First-principles data

## Mg2 S3 Sn1 (Immm, No. 71)
MACE-MPA-0+D3(BJ) (machine-learned potential) results
E_form: -1.15 eV/atom

## ordered Sc0.5In0.5N (C2/m, No. 12)
PBE results
remark: doubtful: it includes the strain energy of another functional's geometry
E_form: -0.73 eV/atom

## TaSnS4 (P2/m)
r2SCAN+D3(BJ) results
remark: doubtful: it includes the strain energy of another functional's geometry
E_form: -0.88 eV/atom

## Al2 In2 N1 Sb3 (Pmm2, No. 25)
vdW-DF-C09 results
remark: doubtful: it includes the strain energy of another functional's geometry
E_form: -0.04 eV/atom

## Co2 Ni1 Pt1 (P4/mmm, No. 123)
PBEsol results
remark: doubtful: it includes the strain energy of another functional's geometry
E_form: -0.04 eV/atom

## Fe2AlO4 spinel (Fd-3m)
PBEsol results
E_form: -1.82 eV/atom

## Au4In5Ga3 (P-43m)
AM05 results
remark: doubtful: it includes the strain energy of another functional's geometry
E_form: -0.21 eV/atom

## As1 Pb1 Se1, nanosheet
PBEsol results
E_form: 0.12 eV/atom

## Pt1 Sb2 (P-3m1, No. 164)
PET-MAD-S 1.6 (machine-learned potential) results
remark: doubtful: it includes the strain energy of another functional's geometry
E_form: -0.32 eV/atom
observed: Pt1 Sb2 (Pa-3): formation enthalpy -161 kJ/mol, or -0.556 eV per atom (at 298 K, by direct synthesis calorimetry)

## MoP (P63/mmc), started as P63/mmc
LDA results
remark: doubtful: it includes the strain energy of another functional's geometry
E_form: -0.76 eV/atom

## Eu1 N1 P1 Sn1 (P3m1, No. 156)
PBE results
E_form: -0.03 eV/atom

## ordered Cd0.5Zn0.5O (R3m, No. 160)
r²SCAN results
E_form: -1.34 eV/atom

## NbCo2Al (P4/mmm)
PET-OMat-S (machine-learned potential) results
E_form: -0.35 eV/atom

## Hf1 Mg4 O8 Si1 (F-43m, No. 216)
MACE-MPA-0+D3(BJ) (machine-learned potential) results
E_form: -3.07 eV/atom

## BaSrMg4As4 (P-3m1)
revPBE results
remark: doubtful: it includes the strain energy of another functional's geometry
E_form: -0.95 eV/atom

## Hf1 Nb1 O8 V1 W1 (Pmmm, No. 47)
r²SCAN results
remark: doubtful: it includes the strain energy of another functional's geometry
E_form: -2.73 eV/atom